DFT results

NbW3S7Se (Pm), +2% uniaxial strain along [100]; PBE+D3(BJ); volume: 18.1 Å3/atom
MgSn3O4 (Cm); rev-vdW-DF2; volume: 15.9 Å3/atom
BaSrZrSnO$_{6}$ (F$\bar{4}$3m), biaxially strained by +1% in the (001) plane; DFT-LDA; volume: 13.7 Å3/atom
BN (boron nitride) (Fmm2), biaxially strained by -3.6% in the (010) plane; GFN1-xTB (tight binding); volume: 8.7 Å3/atom; vs measured: unstrained BN (F-43m): volume = 5.91 Å³/atom (diffraction)